DFT results

Ta3FeBi2O12 [Pc, No. 7] was studied in r2SCAN+U, where its V/N equals 12.7 Å^3/atom.
Within HSE06+D3, Zn2CdO3 [Cmc21, No. 36] is found to have a V/N of 12.9 Å^3/atom.
Within r2SCAN+rVV10, Ga2MgAs2Se4 [R-3m, No. 166] is found to have a V/N of 23.9 Å^3/atom.
Within r2SCAN+U, NbTiO4 [P21, No. 4] is found to have a V/N of 10.5 Å^3/atom.
Within r2SCANh, Sm4Si2O7Te3 [I41/amd, No. 141] is found to have a V/N of 17.5 Å^3/atom.
Within DFT-r2SCAN, Ga4SbSi3P3N12 [P-43n, No. 218] is found to have a V/N of 12.6 Å^3/atom.
sodium orthoniobate (Na3NbO4) [C2/c, No. 15] was studied in r2SCAN+rVV10, where its V/N equals 11.8 Å^3/atom. In experiments on Na3NbO4 (C2/m), the volume is 12.16 Å³/atom (20 K, diffraction).
ThPt4Si [P6/mmm] was studied in DFT-PBEsol, where its V/N equals 17.6 Å^3/atom.
Within r2SCAN+rVV10, WAs2Te2 [P3m1] is found to have a V/N of 26.0 Å^3/atom.
Zr2AlN [P63/mmc] was studied in DFT-r2SCAN, where its V/N equals 16.4 Å^3/atom.
Within r2SCAN+rVV10, Ac3S4 [I-43d, No. 220] is found to have a V/N of 26.1 Å^3/atom.
Ga12HgCs4Sb6P4 [I-43m, No. 217] was studied in DFT-HSE06, where its V/N equals 25.6 Å^3/atom.
Within DFT-r2SCAN, ScAgSe2 [R-3m, No. 166] is found to have a V/N of 22.0 Å^3/atom.
Within r2SCAN+rVV10, YSiTe3 [R-3] is found to have a V/N of 33.1 Å^3/atom.
Ta16B15 [Cmm2, No. 35] was studied in DFT-r2SCAN, where its V/N equals 11.6 Å^3/atom.
K8CsBr [R3m, No. 160] was studied in optB86b-vdW, where its V/N equals 66.4 Å^3/atom.
Pd2H3 [Fdd2] was studied in DFT-r2SCAN, where its V/N equals 8.3 Å^3/atom.
Within r2SCAN+rVV10, niobium oxynitride (NbON) [Pca21, No. 29] is found to have a V/N of 10.4 Å^3/atom. In the lab, NbON (P21/c) shows a volume of 10.65 Å³/atom (diffraction).
HgZnSeS [R3m] was studied in HSE06+D3, where its V/N equals 23.5 Å^3/atom.
barium zinc fluoride (BaZnF4) [P21/c, No. 14] was studied in DFT-r2SCAN, where its V/N equals 14.7 Å^3/atom. Experimentally, BaZnF4 (Cmc21) has a volume of 14.72 Å³/atom (113 K, diffraction).
Within r2SCAN+rVV10, RaHfTe3 [Pnma] is found to have a V/N of 35.0 Å^3/atom.
Within r2SCAN+rVV10, PaCsI6 [R-3m, No. 166] is found to have a V/N of 47.6 Å^3/atom.
Within DFT-r2SCAN, HfNbO3N [P21] is found to have a V/N of 11.2 Å^3/atom.
scandium aluminate (ScAlO3) [R3m, No. 160] was studied in DFT-r2SCAN, where its V/N equals 10.4 Å^3/atom. As measured, ScAlO3 (Pnma) has a volume of 9.30 Å³/atom (283 K, diffraction).